Simulation summary

| compound | space group | system | theory | result | experiment |
|---|---|---|---|---|---|
| TaWC2 | R-3m | - | GGA-PBE | density 14.90 g/cc; decomposition energy (negative if stable) 209 meV/atom; cohesive energy 8.22 eV atom⁻¹; DOS at the Fermi level 0.39 per eV per atom | - |
| RbFeF4 | P-6m2 | - | r²SCAN+U | E_f -2.75 eV atom⁻¹ | - |
| ZrTaCo2H6 | Amm2 | - | r²SCAN | largest local moment 1.05 μ_B; μ_0M 0.00 T; magnitude of the spin polarization at the Fermi level 0.0 %; energy advantage of parallel spin alignment over the best alternative arrangement -18 meV per magnetic atom | - |
| LuWO2 | Fm-3m | - | r²SCAN | net spin moment 0.19 μB per atom | - |
| Ga2(BO3)F3 | P31c | - | r²SCAN | E_f -2.60 eV atom⁻¹ | - |
| K2Mn4S5 | C2/m | - | r²SCAN | net spin moment 0.00 μB per atom | - |
| TiNi2Cu | Pmmn | - | r²SCAN | E_f -0.33 eV atom⁻¹ | - |
| Cu3PS4 | Pmn21 | - | r²SCAN | density 4.24 g/cc; decomposition energy (negative if stable) -64 meV/atom; cohesive energy 3.73 eV atom⁻¹ | - |
| CsFeSe2 | C2/c | transition: Néel | r²SCAN+rVV10 fit to orders, mean field | molecular-field Néel point (fit to ordered spin states) 2426 K | - |
| K2CuRhBr6 | R-3 | NM calculation | r²SCAN+rVV10 | E_f -1.06 eV atom⁻¹ | - |
| CrNi8Ga | P4/m | - | r²SCAN+rVV10 | density 9.06 g/cc; cohesive energy 4.67 eV atom⁻¹; DOS at the Fermi level 0.978 per eV per atom | - |
| LiZnN | F-43m | - | r²SCAN | K_0 129 GPa | - |
| Ca(OH)2 | Cm | - | r²SCAN+D3 | density 2.56 g/cc | Ca(OH)2 (portlandite, P-3m1): density = 2.24 g/cm³ |
| CoIrO4 | P-42_1m | - | GGA-PBE | largest local moment 0.09 μ_B; μ_0M 0.03 T; magnitude of the spin polarization at the Fermi level 1 %; energy advantage of parallel spin alignment over the best alternative arrangement 0.0 meV per magnetic atom | - |
| BaLa4Ir2Sn | I4/mcm | - | GGA-PBE | E_f -0.58 eV atom⁻¹ | - |
| FeTcI6 | Pm | - | r²SCAN+rVV10 | E_f -0.24 eV atom⁻¹ | - |
| AgCo2GaSe4 | Pmn2_1 | element: Co | PBEsol+U+V (U and V by linear response) | maximum local magnetic moment (PBEsol+U+V) 2.50 μ_B | - |
| GdOF | Cm | - | r²SCAN | E_f -3.94 eV atom⁻¹ | GdOF (R-3m): formation enthalpy = -1201 kJ/mol, or -4.148 eV/atom (powder, 298 K, oxide melt drop solution calorimetry) |
| MnAuSe4 | P2/m | - | r²SCAN | E_f -0.35 eV atom⁻¹ | - |
| Hg3BeTe2Cl4 | P63mc | - | r²SCAN+rVV10 | net spin moment 0.00 μB per atom | - |
| CsBi2F7 | P-3m1 | - | HSE06 | calculated band gap 6.39 eV | - |
| PtIr3S6 | Pc | - | r²SCAN | E_f -0.42 eV atom⁻¹ | - |
| VSbO4 | P2_1/m | - | r²SCAN+rVV10 | shear modulus of elasticity 19 GPa | - |
| LiCoF4 | P2_12_12 | - | r²SCAN+U | net spin moment 0.00 μB per atom | - |